r2SCAN run on NiCoRuSi2 (Pmma) finished: mean atomic volume = 12.4 Å³ per atom
PBEsol run on orthorhombic ZrPtGe (Pnma) finished: mean atomic volume = 16.8 Å³ per atom; vs measured: volume 16.91 Å³/atom (295 K, diffraction)
r2SCAN run on Au2Cu (I4/mmm) finished: mean atomic volume = 15.6 Å³ per atom
WC run on monoclinic BaSiS3 (C2/m) finished: mean atomic volume = 24.1 Å³ per atom
HSE06 run on monoclinic Cu2InGaSe2Te2 (C2) finished: mean atomic volume = 26.3 Å³ per atom
HSE06 run on tetragonal Al2TeS (P4/mmm) finished: mean atomic volume = 21.1 Å³ per atom
r2SCAN run on HfZr2PdNiCuAl3 (Pm) finished: mean atomic volume = 16.5 Å³ per atom
r2SCAN run on InGaS2 (P21/m) finished: mean atomic volume = 28.3 Å³ per atom
r2SCAN run on Ca3TaN3 (Cmcm) finished: mean atomic volume = 17.1 Å³ per atom
PBEsol run on orthorhombic LaPdAs (Cmcm) finished: mean atomic volume = 21.7 Å³ per atom
PBEsol run on tetragonal Y2Zn2Al (P4/mbm) finished: mean atomic volume = 20.9 Å³ per atom
PBEsol run on orthorhombic silver indium selenide (Pna2_1) finished: mean atomic volume = 27.3 Å³ per atom; vs measured: AgInSe2 (I-42d): volume 27.27 Å³/atom (diffraction)
PBEsol run on Ta4TiWMo10 (Cmmm) finished: mean atomic volume = 15.8 Å³ per atom
MACE-MPA-0 (machine-learned potential) run on tetragonal hafnium germanate (P-42_1m) finished: mean atomic volume = 11.1 Å³ per atom; vs measured: HfGeO4 (I41/a): volume 10.34 Å³/atom (diffraction)
PBEsol run on orthorhombic CuAg3V4O12 (Immm) finished: mean atomic volume = 10.0 Å³ per atom
PET-OMat-S (machine-learned potential) run on monoclinic Rb3KZn2Pb2 (Pm) finished: mean atomic volume = 41.7 Å³ per atom
r2SCAN run on Hf2Zr2TaNb3Sn4 (C2) finished: mean atomic volume = 21.1 Å³ per atom
r2SCAN run on BaHgAsF (P4/nmm) finished: mean atomic volume = 23.4 Å³ per atom
SevenNet-0 (machine-learned potential) run on ScTiCo2 (Fm-3m) finished: mean atomic volume = 14.2 Å³ per atom
r2SCAN run on tetragonal Ca2Rh (I4/mcm) finished: mean atomic volume = 25.7 Å³ per atom
PBEsol run on Ti4Al (Imma) finished: mean atomic volume = 16.1 Å³ per atom
r2SCAN+SOC run on tetragonal zirconium monosulfide (I4_1md) finished: mean atomic volume = 17.9 Å³ per atom; vs measured: ZrS (P4/nmm): volume 19.88 Å³/atom (diffraction)
r2SCAN+rVV10 run on monoclinic Mo3Se2S2Te2 (Cm) finished: mean atomic volume = 21.3 Å³ per atom
SevenNet-l3i5 (machine-learned potential) run on tetragonal HfTiNi8 (P4/m) finished: mean atomic volume = 12.0 Å³ per atom